DFT results

CSi (space group P3m1), (10$\bar{1}$0) in-plane biaxial strain of +3% / HSE06 / calculated electronic band gap 2.3 eV [experiment: unstrained CSi (hexagonal, c = 1.5117 nm, P63mc): band gap 2.86 eV (300 K)]
P$_{2}$RuZn (space group R3m), (0001) in-plane biaxial strain of +0.8% / PBE / density of states within about 0.2 eV of the Fermi energy 0.741 states/eV per atom / avg. Fermi velocity v$_{F}$ 3.623 10⁵ m/s
GeRb$_{2}$S$_{3}$ (space group C2/m), (100) in-plane biaxial strain of +0.5% / MACE-MPA-0+D3(BJ) (machine-learned potential) / E$_{strained}$ − E$_{unstrained}$ 0.173 meV atom⁻¹ / average of the two in-plane principal stresses (tension taken as positive) 0.180 GPa
Ge3Si3N8 (space group Pm) / PET-OMat-S (machine-learned potential) / heat of formation -0.6 eV/atom
ErNbO4 (space group I-4m2) / r2SCAN / spin polarisation near the Fermi level -99.99 % / maximum atom-resolved spin moment 2.932 μ_B
BaI$_{2}$ (space group P$\bar{3}$m1) / PBE0@PBE / calculated electronic band gap 5.1 eV
Cl$_{3}$CsSr (space group Cm) / optB88-vdW (remark: doubtful) / hole conductivity effective mass (directional harmonic mean) 2.122 m₀
AuSn2 (space group I4/mmm), -2.4% biaxial strain in the (001) plane / PBEsol / ε$_{⊥}$ (normal to the (001) plane) 2.895 %
BaSr2Zr3O9 (space group P-3m1) / SevenNet-l3i5 (machine-learned potential) / lowest zone-centre optic mode frequency (negative when imaginary) -128.3 cm-1
AsBrFe$_{2}$ (space group P$\bar{6}$m2) / r²SCAN+rVV10 / density of states within about 0.2 eV of the Fermi energy 1.151 states/eV per atom / avg. Fermi velocity v$_{F}$ 2.003 10⁵ m/s / spin polarisation near the Fermi level -49.23 % / maximum atom-resolved spin moment 2.687 μ_B
Br$_{4}$Cl$_{2}$Cs$_{2}$Sn (space group I4/mmm) / AM05 / second-order elastic constant C$_{33}$ 12.39 GPa / second-order elastic constant C$_{44}$ 5.32 GPa / Poisson's ratio (Hill) 0.255 / longitudinal acoustic velocity (polycrystalline average) 1.883 km s⁻¹ / polycrystalline shear wave velocity 1.079 km s⁻¹ / θ$_{D}$^el 107.1 K
CCoO$_{3}$ (space group R$\bar{3}$c), +3% uniaxial strain parallel to [0001] / PBEsol / calculated electronic band gap 0.3 eV
AuGaGeSe$_{4}$ (space group I$\bar{4}$), [001], [100] shear strain component = +2.25% / PBE / average nearest-neighbor distance 2.457 Å / minimum distance from Ga to its nearest neighbors 2.464 Å / d$_{max}$ from Ga to its first coordination shell 2.478 Å
CrFePtNi (space group Pmm2) / PBEsol / volume 12 Å³ per atom
MgTe$_{2}$Zn (space group P3m1) / r2SCAN (remark: without LO-TO splitting) / ω$_{max}$(Γ) 262 cm-1
BiKO$_{4}$Ti (space group P4/nmm) / PBEsol / hole conductivity effective mass (directional harmonic mean) 0.952 m₀
CdCl$_{2}$ (space group R$\bar{3}$m), (0001) in-plane biaxial strain of +1.5% / PET-OMat-S+D3(BJ) (machine-learned potential) / E$_{strained}$ − E$_{unstrained}$ 2.240 meV atom⁻¹ / average of the two in-plane principal stresses (tension taken as positive) 0.922 GPa
Ba$_{2}$H$_{3}$NO$_{6}$ (space group P$\bar{6}$2m), +1% uniaxial strain parallel to [0001] / PET-MAD-S 1.6 (machine-learned potential) / E$_{strained}$ − E$_{unstrained}$ 0.338 meV atom⁻¹ / uniaxial tensile stress (negative in compression) 0.816 GPa
AuLiSe$_{2}$ (space group C2/c) / PBE / calculated electronic band gap 0.0 eV
orthorhombic S$_{2}$Si (space group Ibam) / r²SCAN+D3(BJ) / calculated electronic band gap 3.0 eV
Hf$_{2}$Se$_{6}$Ti (space group Immm) / r2SCAN / net spin moment 0.1 Bohr magnetons per atom
Ga4AsSb3 (space group R3m), +1.5% biaxial strain in the (0001) plane / PBE+D3(BJ) / volume 28 Å³ per atom
BrIn, nanosheet / SevenNet-0 (machine-learned potential) / in-plane ⟨Y$_{2D}$⟩ 11.55 N/m
NbO$_{4}$Y (space group P2$_{1}$), (100) in-plane biaxial strain of -2.4% / PBEsol / E$_{strained}$ − E$_{unstrained}$ 12.07 meV atom⁻¹ / average of the two in-plane principal stresses (tension taken as positive) -6.445 GPa
Se$_{6}$SiW$_{6}$Zn (space group P$\bar{6}$), under an applied pressure of 6 GPa / PBE / density of states within about 0.4 eV of the Fermi energy 0.298 states/eV per atom
HfZrSe2Te2 (space group P2/m) / rev-vdW-DF2 / mass per unit volume 6.833 g/cm3 / average nearest-neighbor distance 2.749 Å / lattice parameter a 6.534 Å / unit-cell edge length b 3.830 Å / cell parameter along the c axis 6.637 Å / conventional unit cell angle β 92.55 degrees
SeTe$_{2}$Zn$_{3}$ (space group Imm2) / LDA / effective mass of electrons 0.08 m₀
tetragonal rutile O$_{2}$Sn, -0.8% uniaxial strain parallel to [001] / PBE+D3(BJ) / volume 12 Å³ per atom [experiment: unstrained O2Sn (P42/mnm): volume 11.91 Å³/atom (diffraction)]
O$_{4}$ScTa (space group P$\bar{4}$m2), under an applied pressure of 4 GPa / LDA / volumetric change -1.782 %
4H-Si / GFN1-xTB (tight binding) / incompressibility 84 GPa [experiment: Si (diamond, Fd-3m): bulk modulus 98 GPa]
CdMg$_{3}$O$_{4}$ (space group Pm$\bar{3}$m), (001) in-plane biaxial strain of -2% / PET-OMat-S (machine-learned potential) / volume 11 Å³ per atom
HfNiSi$_{2}$ (space group P4/mmm) / PBEsol / calculated electronic band gap 0.0 eV